Computed values

RPBE+D3 gives rock salt SnAs(001) (11.4 Å film) a calculated bandgap of 0.00 eV.

DFT-PBEsol predicts that a bismuth-for-tin substitution in tin lead telluride (SnPb3Te4) (R3m, No. 160) (1 in 4) has a lattice parameter a of 9.051 Å, a lattice constant c of 11.09 Å, a ⟨dNN⟩ (dopant site, 6-fold coordination) of 3.213 Å and a change in average atomic volume of 0.296 %.

DFT-PBE gives Cd4SeTe3 (Pm, No. 6) a calculated widest gap in the density of states around EF of 0.454 eV and a calculated E_gap (HOMO-LUMO) of 0.454 eV.

DFT-PBEsol gives intermetallic CoCuAl(110) (I4mm, No. 107) (6.0 Å film) a WF of 4.81 eV.

RPBE predicts that rutile VO2(001) (P4_2/mnm, No. 136) (7.1 Å film) has an electronic DOS in a window of about ±0.2 eV centered on the Fermi energy of 0.440 states/eV per atom, a spin polarization near EF of 98.10 % and a largest single-site spin moment (m_max) of 1.099 μ_B.

WC gives Sr2LaFeO6 (R-3) a largest single-site spin moment (m_max) of 2.440 μ_B.

DFT (LDA) gives a neutral silicon vacancy in GeSiO4 (P-42_1m, No. 113) (24-atom cell) (remark: doubtful: the moment doesn't fit the electron count, so bands are partly filled on this k-mesh) a calculated widest gap in the density of states around EF of 2.983 eV and a calculated E_gap (HOMO-LUMO) of 0.000 eV.

DFT (LDA) predicts that a freestanding sheet of CdI2-type HfS2 (2 layers) has an electron affinity (EA) of 5.46 eV.

When HfO2 (Pbca) is measured, the volume is 11.04 Å³/atom (diffraction). DFT-PBE predicts that orthorhombic-I HfO2 has a mean atomic volume of 11.5 A^3/atom.

DFT-PBEsol gives a slab cut parallel to the (110) plane of magnesium zinc oxide (MgZnO2) (about 8 Å thick ({100} on the underlying cubic axes), with Hg for the outermost Zn) an average nearest-neighbor distance of 2.088 Å, a thickness between the outermost atoms of 7.896 Å and a distance from a substituted site to the nearest host atom in the film of 2.173 Å.

DFT-r2SCAN gives Ga2AlSbAs2(100) (I-4m2, No. 119) (6.2 Å film) a γ_surf of 0.72 J m⁻².

DFT-r2SCAN gives a phosphorus-for-sulfur substitution in O3-type NaCrS2 (1 in 14) a net magnetic moment of the simulation cell (spin only) of 20 μ_B and a largest single-site spin moment (m_max) of 2.812 μ_B.

DFT-r2SCAN gives neutral interstitial thallium in Tl3AsSe3 (R3m, No. 160) (28-atom cell) a max. displacement of host atoms of 0.661 Å.

In the lab, bulk ZrO2 (phase not stated) shows a band gap of 5.8 eV. HSE06@PBE gives the (100) surface of ZrO2 (Pca21) (5.3 Å film) a calculated bandgap of 5.63 eV.

B3LYP+D3(BJ) gives the (100) face of scandium indium nitride (Sc4InN5) (C2/m, No. 12) (18.4 Å film) a calculated minimum direct band gap of 1.537 eV.

DFT-PBEsol predicts that intermetallic PdNi(10-10) (R-3m, No. 166) (4.6 Å film) has a calculated bandgap of 0.00 eV.

DFT-PBEsol predicts that FeB-type ZrGe(100) (10.5 Å film) has an average nearest-neighbor distance of 2.653 Å, a separation of the film's two opposite outermost atomic planes of 8.801 Å and a shortest interatomic contact of 2.592 Å.

PET-OMat-S (machine-learned potential) gives the (100) surface of Ba2TiMnSb4 (I-4m2) (8.9 Å film) a γ_surf of 0.46 J m⁻².

DFT-PBE gives yttrium scandium aluminum nitride (YSc2Al2N5) (R3m, No. 160) a lattice parameter a of 3.147 Å and a lattice constant c of 38.16 Å.

LAK gives intermetallic Mg2Sc (P6_3/mmc, No. 194) an electronic DOS in a window of about ±0.4 eV centered on the Fermi energy of 0.914 states/eV per atom.

SevenNet-l3i5 (machine-learned potential) predicts that a gallium-for-silicon substitution in a sheet of Si2CO2 (1 in 8) has a ΔE_sub of 1.03 eV.

DFT-PBEsol gives α-Zr(0001) (15.4 Å film) an average nearest-neighbor distance of 3.072 Å, a separation of the film's two opposite outermost atomic planes of 12.57 Å and a shortest interatomic contact of 3.028 Å.

r2SCAN+D3(BJ) gives intermetallic Li2Mg(100) (Cmcm, No. 63) (12.2 Å film) an electronic DOS in a window of about ±0.2 eV centered on the Fermi energy of 0.585 states/eV per atom.

EAM (force field) gives intermetallic NiPtCo2Al8 (P422, No. 89) (remark: doubtful: it relaxed to a cell whose proportions differ from the given one's by over 8%) a frequency of the highest optical mode at Γ in the computed cell of 304.8 cm^-1 and a ΔE_mix vs. I422 PtCoAl4 and I422 NiCoAl4 of -3.131 meV atom⁻¹.

DFT (LDA) gives a neutral Al-on-P antisite (next to 2 Al, 1 Ga and 1 In) in InGaAlP3 (Cm) (36-atom cell, from the pure elements) (remark: doubtful: it includes the strain energy of another functional's geometry) a defect formation energy of 3.29 eV.

DFT-PBE predicts that a neutral P vacancy (5-fold site) in WP2 (Cmc21) (36-atom cell, W-rich) (remark: doubtful: it includes the strain energy of another functional's geometry) has a defect formation energy of 2.52 eV.

When Na2MgC2O6 (R-3) is measured, the volume is 10.54 Å³/atom (diffraction). DFT-PBE predicts that eitelite Na2MgC2O6 has a mean atomic volume of 10.9 A^3/atom.

DFT-PBE predicts that PbAs2O6 (P-31m, No. 162) has a static dielectric constant κ of 19.4.

DFT-PBEsol predicts that neutral carbon in an interstitial position in intermetallic WMo5 (P4/mmm, No. 123) (24-atom cell, Mo-rich) has a defect formation energy of 1.77 eV.

PET-OMat-S (machine-learned potential) predicts that MgGeN2 (R3m, No. 160) has a lowest q = 0 optical phonon frequency ν_opt (minus sign if imaginary) of 145.6 cm^-1.

DFT-PBE gives intermetallic Fe2PtPd (Pmmm, No. 47) an electronic DOS in a window of about ±0.2 eV centered on the Fermi energy of 0.621 states/eV per atom, an average Fermi velocity of 4.496 10⁵ m/s, a spin polarization near EF of -46.99 % and a largest single-site spin moment (m_max) of 2.902 μ_B.

DFT-PBEsol gives the (10-10) surface of delafossite CuRhO2 (R-3m) (3.5 Å film) a γ_surf of 1.18 J m⁻².